| Compound | Symmetry | Case | Theory | Calculated band gap E_g [eV] | expt. |
|---|---|---|---|---|---|
| Pt₂In₃Al | Cmmm, #65 | -3% biaxial strain in the (001) plane | PBEsol | 0.00 | - |
| NaCdSb | Pnma, #62 | - | PBEsol+D3(BJ) | 0.00 | - |
| TiHfCN | P4/mmm, #123 | +1.5% biaxial strain in the (001) plane, other dimensions held | optB88-vdW | 0.00 | - |
| cubic cadmium sulphide | F-43m, #216 | at 2 GPa | HSE06@PBE | 2.10 | CdS (sphalerite, F-43m) at ambient pressure: band gap = 2.4 eV |
| W₄S₃Se₅ | P3m1, #156 | -2% biaxial strain in the (0001) plane | HSE06@PBE | 1.18 | - |
| TiMoN₂ | P-3m1, #164 | - | LDA | 0.00 | - |
| cadmium metastannate | R32, #155 | - | GW (G0W0 from PBEsol) | 1.40 | CdSnO3 (Pnma): band gap = 3.0 eV (powder) |
| scandium(III) telluride | - | ultrathin sheet | PBE | 0.60 | - |
| ilmenite-type calcium tin oxide | - | at 6 GPa | PBE+D3(BJ) | 3.04 | CaSnO3 (R-3) at ambient pressure: band gap = 4.4 eV (powder, optical absorption) |
| TaNb₂V₂N₅ | R3m, #160 | at 8 GPa | PBEsol | 0.00 | - |
| BN | F-43m | -2% biaxial strain in the (001) plane | mBJ | 5.56 | unstrained BN (zincblende, F-43m): band gap = 6.4 eV (300 K) |
| HfTi3C2N2 | Pmm2 | +3% uniaxial strain along [010], other dimensions held | PBEsol | 0.00 | - |
| Ca₂ZrTiO₆ | P4mm, #99 | - | HSE06 | 3.80 | - |
| SrZrSi₂ | Amm2, #38 | - | PBE | 0.00 | - |
| vacancy-ordered double perovskite cesium hexachlorotellurate | Fm-3m, #225 | +2% biaxial strain in the (001) plane, other dimensions held | HSE06@PBE | 3.48 | unstrained Cs2TeCl6 (Fm-3m): optical gap = 3.15 eV (powder, 300 K, UV-vis absorption) |
| NbWS4 | P-3m1 | -0.75% biaxial strain in the (0001) plane | PBE+D3(BJ) | 0.00 | - |
| ZrTiSiGe | Pm, #6 | +1.6% uniaxial strain along [010], other dimensions held | PBEsol | 0.00 | - |
| zinc arsenide | Pn-3m, #224 | at 3 GPa | RPBE | 0.00 | Zn3As2 (I41/acd) at ambient pressure: band gap = 1.0 eV |
| cubic cadmium telluride | - | - | HSE06@PBE | 1.45 | band gap = 1.5 eV (sphalerite, at Γ) |
| CaAl2Si2-type BaCd₂As₂ | - | - | HSE06@PBE | 0.93 | band gap = 0.73 eV (powder, photoluminescence) |
| HfTa₃CN₃ | Amm2, #38 | - | PBEsol | 0.00 | - |
| RuNi₃Si₄ | Pm, #6 | -0.5% biaxial strain in the (001) plane | PBE | 0.00 | - |
| Bi₄Se₃Te₃ | C2, #5 | - | GLLB-SC | 0.84 | - |
| hexagonal InGaO₃ | - | - | GW (G0W0 from PBE) | 2.90 | InGaO3 (β-Ga2O3 type, C2/m): band gap = 3.3 eV (approximate) |
| KLaTi₂O₆ | Fm-3m, #225 | - | RPBE | 1.93 | - |
| SnGe₄Se₅ | Cm, #8 | -3% biaxial strain in the (001) plane | PBEsol | 0.00 | - |
| Cs2PtI6 | Fm-3m | +0.8% biaxial strain in the (111) plane | PBEsol | 0.39 | unstrained Cs2PtI6 (Fm-3m): optical gap = 1.3 eV (powder, UV-vis-NIR with integrating sphere) |
| Zr₂HfO₆ | I4/mmm, #139 | - | WC | 3.33 | - |
| Ga4B2N3P3 | P3m1 | on the lattice of Al4B2N3P3 | rev-vdW-DF2 | 0.00 | - |
| In₃GaP₄ | Amm2, #38 | +0.75% biaxial strain in the (001) plane | HSE06@PBE | 1.29 | In0.75Ga0.25P (P63mc): band gap = 1.6 eV (nanostructure, 10 K, photoluminescence assigned to band-to-band emission) |
| SnTiMoS6 | Cm | - | rev-vdW-DF2 | 0.00 | - |
| AlB₂N₂P | P3m1, #156 | - | PBE | 0.83 | - |